GGA-PBE run on Hf2ZrNbO8 (Amm2), neutral vacant hafnium site (VHf), 24-atom cell, from the pure elements (remark: doubtful: it includes the strain energy of another functional's geometry) finished: formation energy = 9.73 eV
PET-MAD-S 1.6 (machine-learned potential) run on BaMg2 (P63/mmc) finished: formation energy = -0.13 eV/atom [experiment: formation enthalpy = -6.4 kJ/mol (MgZn2 type (C14), 298 K)]
HSE06@PBE run on CaZn3O4 (Amm2) finished: calculated widest gap near the Fermi level = 2.893 eV, calculated gap between filled and empty levels = 2.893 eV
GGA-PBEsol run on aluminium antimonide (P1), neutral vacant antimony site (VSb) (site 5 of 5), 30-atom cell finished: density of states within about 0.4 eV of the Fermi level = 0.426 states/eV per atom
HSE06@PBE run on alpha-cristobalite silicon(IV) oxide, (0 0 1) surface, 7.0 Å film finished: ionization potential = 9.45 eV [experiment: SiO2 (amorphous): ionisation energy = 9.4 eV]
GGA-PBEsol run on VCrBr3Cl3, sheet finished: largest spin moment on one atom = 2.893 μB
PBE+D3(BJ) run on NbMoSSe3 (P3m1), neutral vacant niobium site (VNb), 24-atom cell finished: mean outward shift of the defect site's first shell of neighbours = -0.008 Å, largest shift of a host atom = 0.060 Å
PBE0@PBE run on BeCdSSe (R3m) finished: calculated band gap = 3.61 eV
r²SCAN run on Y2AlIn5 (I4/mmm) finished: density of states within about 0.4 eV of the Fermi level = 0.382 states/eV per atom, shear modulus (Hill average) = 30.46 GPa, Young's modulus (Hill average) = 78.47 GPa, energy of mixing from YAl3 and YIn3 in the Pm-3m structure = 29.05 meV/atom, Poisson's ratio (Hill average) = 0.288, longitudinal speed of sound in a polycrystal = 3.874 km/s
r²SCAN run on RuCoIrNiSi8 (P2/m) finished: density of states within about 0.4 eV of the Fermi level = 0.309 states/eV per atom
r²SCAN run on NaAlSi (P4/nmm), (1 0 0) surface, 6.1 Å film finished: calculated band gap = 0.00 eV [experiment: bulk NaAlSi (P4/nmm): band gap = 0 eV (a metal, no gap)]
WC run on TiAgAl2 (P4/mmm), (1 1 0) surface, 10.2 Å film finished: density of states within about 0.2 eV of the Fermi level = 0.650 states/eV per atom
GGA-PBEsol run on alpha-sodium aluminum dioxide, neutral vacant oxygen site (VO), under +1.2% of biaxial strain in the (0001) plane (on the ordered crystal's own axes), 28-atom cell, from the pure elements (remark: doubtful: it includes the strain energy of another functional's geometry) finished: formation energy = 6.87 eV
r²SCAN run on calcium boride (Pm-3m), (1 1 0) surface, 8.8 Å film finished: mean distance to the nearest neighbour = 1.849 Å, distance between the film's outermost nuclei = 7.559 Å, shortest distance between two atoms = 1.636 Å
DFT-LDA run on Cd2ZnTe3 (Cm), Ag substituting for Zn, 1 in 5 (remark: doubtful: it includes the strain energy of another functional's geometry) finished: substitution energy = 1.16 eV
DFT-LDA run on cupric telluride (Fm-3m), (1 1 0) surface, 5.7 Å film (remark: doubtful: it includes the strain energy of another functional's geometry) finished: surface energy = 0.83 J/m2
r²SCAN run on nickel cobalt sulphide (I41/amd), substitutional silicon on the cobalt site (SiCo), 1 in 8 finished: density of states within about 0.4 eV of the Fermi level = 0.527 states/eV per atom
SevenNet-l3i5 (machine-learned potential) run on HfSn2GeO8 (Imm2) finished: shear modulus (Hill average) = 90.59 GPa, Young's modulus (Hill average) = 234.2 GPa, Poisson's ratio (Hill average) = 0.293
GGA-PBEsol run on LiSrSb (Pnma), (0 1 0) surface, 9.5 Å film (remark: doubtful: it includes the strain energy of another functional's geometry) finished: surface energy = 0.74 J/m2
r²SCAN run on HgMg3Zn2S4Se2 (Cm) finished: density = 4.118 g/cm³, mean distance to the nearest neighbour = 2.428 Å, lattice constant a = 21.13 Å, lattice constant b = 4.015 Å, lattice constant c = 6.563 Å, β of the conventional cell = 90.07 °
HSE03 run on ZrSnS4 (P2/m), sheet, 2 layers finished: calculated band gap = 0.80 eV
PBE+D3 run on InAlAsSb (R3m), (11-20) surface, 6.5 Å film finished: electron affinity = 4.54 eV
GGA-PBEsol run on ScAlN2 (R-3m), substitutional silicon on the aluminum site (SiAl), 1 in 7 finished: substitution energy = 1.53 eV
GGA-PBE run on La2GaAlO6 (I4/m), substitutional zirconium on the lanthanum site (ZrLa), 1 in 8 finished: net spin moment of the cell = 0.926 μB, largest spin moment on one atom = 0.793 μB
r²SCAN run on Zn2HfSnO6 (R3), neutral vacant hafnium site (VHf), 40-atom cell, from the pure elements finished: formation energy = 17.09 eV
PBE+D3(BJ) run on VSnS2Se2 (C2/m), sheet, 2 layers finished: cleavage energy = 0.40 J/m2
PBE+D3(BJ) run on In2SeS (Cm), sheet, 2 layers (remark: doubtful) finished: electron affinity = 3.94 eV
GGA-PBE run on paramelaconite (Cu4O3), neutral native oxygen interstitial (O_i), 28-atom cell (remark: doubtful) finished: net spin moment of the cell = 3.697 μB
r²SCAN run on ThNi (Pnma), substitutional copper on the nickel site (CuNi) (site 2 of 2), 1 in 16 finished: lattice constant a = 14.10 Å, lattice constant b = 4.266 Å, lattice constant c = 5.730 Å, mean distance from the doped site to its 9 nearest neighbours = 2.931 Å, change in volume per atom = 0.126 %
GGA-PBE run on Sn2Ge5Si (R3m), neutral antisite silicon on the germanium sublattice (SiGe) (site 2 of 5), 32-atom cell, from the pure elements finished: formation energy = 0.14 eV
GGA-PBEsol run on ThCr2Si2-type LaCo2P2 (I4/mmm) finished: volume = 15.4 Å³/atom
r²SCAN run on actinium dihydride (Fm-3m), (1 1 1) surface, 6.7 Å film finished: work function = 2.03 eV